Calculated properties

| Crystal | Symmetry | Case | experiment | Method | Remark | Result |
|---|---|---|---|---|---|---|
| Mn-Fe compound MnFe2 | Fmmm | -3% (001) biaxial strain | - | GGA-PBE | - | magnetization M 1.69 μ_B/atom |
| CGeSi14 | P3m1 | -0.8% [11-20] uniaxial strain | - | GFN1-xTB (tight binding) | doubtful: this method may have relaxed the cell to another structure than the given one | calculated band gap Eg 0.00 eV |
| Y2PCl3 | P4/mmm | - | - | PET-MAD-S 1.6 (machine-learned potential) | - | E_f -2.11 eV per atom |
| magnesium hafnate | Cm | - | - | SevenNet-l3i5 (machine-learned potential) | - | Voigt–Reuss–Hill shear modulus 56.96 GPa; VRH Young's modulus 153.2 GPa; polycrystalline Poisson's ratio ν (Hill average) 0.344; polycrystalline P-wave velocity 5.619 km s⁻¹; polycrystalline transverse sound velocity 2.737 km s⁻¹; Debye temperature ΘD from the average sound velocity 412.2 K |
| W-Al compound W3Al | Immm | +2.4% [001] uniaxial strain | - | GGA-PBE | - | calculated band gap Eg 0.00 eV |
| PbCl2 | Fm-3m | +3% uniaxial strain along [110], other dimensions held | unstrained PbCl2 (orthorhombic, Pnma): band gap 4.86 eV (5 K, from n=1 and n=2 excitons, assumed hydrogenic, exciton series) | GW (G0W0 from PBEsol) | - | calculated band gap Eg 4.47 eV |
| GeO8Si2Sn | Pmmm | applied [100]–[001] shear of +0.75% | - | RPBE | - | CBM effective mass 0.28 m_0 |
| GaVS4 | Cmmm | at 7.5 GPa | - | SevenNet-l3i5 (machine-learned potential) | - | average volume per atom 17.4 A^3/atom |
| calcium silver arsenide (CaAgAs) | P6_3/mmc | - | - | GGA-PBE | without LO-TO splitting | maximum zone-center phonon frequency (no LO-TO splitting) 224 1/cm |
| Al2AsSb | Pmm2 | - | - | HSEsol | - | calculated min. direct gap 1.516 eV |
| CMg2Na2S | P4mm | +0.75% (001) biaxial strain | - | GGA-PBEsol | - | calculated band gap Eg 0.60 eV |
| Na5SrCaP3 | I-4m2 | - | - | revPBE+D3(BJ) | doubtful: it includes the strain energy of another functional's geometry | E_f -0.54 eV per atom |
| CO4Si | F-43m | - | - | PBE0@PBE | - | calculated min. direct gap 8.355 eV |
| BaSrHfZrO6 | Pmmm | +1% uniaxial strain along [001], other dimensions held | - | B3LYP | - | calculated band gap Eg 5.29 eV |
| lanthanum rhodium boride (LaRh3B) | Pm-3m | - | volume 15.27 Å³/atom (diffraction) | GGA-PBEsol | - | average volume per atom 15.2 A^3/atom |
| rubidium copper iron oxide (RbCu2FeO3) | Pnma | - | - | PBE+U | - | lattice parameter a 9.567 Å; lattice parameter b 8.138 Å; c-axis length 6.229 Å |
| BiSbSnTe4 | - | freestanding sheet, in-plane strain: +3%, biaxial | - | DFT-LDA | - | conduction band minimum below the vacuum level 4.91 eV |
| Gd-Pt-In compound GdPt2In7 | I4/mmm | - | - | PBE+U | - | magnetization M 0.71 μ_B/atom |
| V-Al compound VAl5 | R-3c | - | - | GGA-PBEsol | doubtful: it includes the strain energy of another functional's geometry | E_f -0.17 eV per atom |
| Ge5Si3 | P-43m | +1% (001) biaxial strain, out-of-plane dimension fixed | - | GGA-PBE | - | average nearest-neighbor distance ⟨dNN⟩ 2.458 Å; shortest Si–X distance (X in the first shell) 2.453 Å; maximum distance from Si to its first-shell neighbors 2.453 Å |
| calcium indium silicide (CaIn2Si2) | P4mm | +1% (001) biaxial strain | - | GGA-PBEsol | doubtful | mean density of states in a window of roughly ±0.2 eV centred on EF 0.179 states/eV per atom |
| rutile hafnium oxide | - | - | HfO2 (phase not stated): formation enthalpy -271.5 kcal/mol (298 K) | revPBE | doubtful: it includes the strain energy of another functional's geometry | E_f -3.32 eV per atom |
| SnSi6C7 | R3m | -0.75% uniaxial strain along [0001] | - | PET-MAD-S 1.6+D3(BJ) (machine-learned potential) | - | average volume per atom 11.0 A^3/atom |
| delta-WN | P-6m2 | - | formation enthalpy -24.5 kJ/mol (δ, WC-type, 298 K) | rSCAN | doubtful: it includes the strain energy of another functional's geometry | E_f -0.19 eV per atom |
| Co-Ni-Pt compound CoNi2Pt | P2/m | in the unit cell of CoNi2Cu | - | r2SCAN meta-GGA | - | magnetization M 0.87 μ_B/atom |
| LaYCo4Au4As4 | Pm | +2% uniaxial strain along [100], other dimensions held | - | GGA-PBEsol | - | average nearest-neighbor distance ⟨dNN⟩ 2.508 Å; shortest La–X distance (X in the first shell) 3.044 Å; maximum distance from La to its first-shell neighbors 3.568 Å |
| Au2AlSn | P-6m2 | -0.75% uniaxial strain along [0001] | - | revPBE | - | minimum optical phonon frequency ω_min at the Γ point (imaginary modes negative) 44.86 1/cm |
| hafnium platinum selenide (HfPtSe4) | P2/m | - | - | r2SCAN+D3(BJ) | - | direction-averaged hole mass mh (harmonic mean) 0.378 m_0 |
| Pt-Cu compound Pt2Cu | I4/mmm | - | - | WC | - | mean density of states in a window of roughly ±0.2 eV centred on EF 1.213 states/eV per atom; mean Fermi velocity ⟨vF⟩ 3.499 10⁵ m/s |
| cubic potassium niobate | - | +0.75% (001) biaxial strain | unstrained KNbO3 (cubic, Pm-3m): highest zone-centre phonon 815 cm⁻¹ (1180 K, LO3 mode, IR reflectance) | PET-OMAD-S (machine-learned potential) | without LO-TO splitting | maximum zone-center phonon frequency (no LO-TO splitting) 472 1/cm |
| InN | F-43m | at 3 GPa | InN (P63mc) at ambient pressure: volume 15.39 Å³/atom (diffraction) | GFN1-xTB (tight binding) | - | average volume per atom 16.8 A^3/atom |
| gallium aluminum nitride (Ga3AlN4) | Amm2 | 1.5 GPa | Ga3AlN4 (alloy, P63mc): band gap 3.95 eV (film, 106 nm, 300 K, spectroscopic ellipsometry) | PBEsol+D3 | - | calculated min. direct gap 2.354 eV |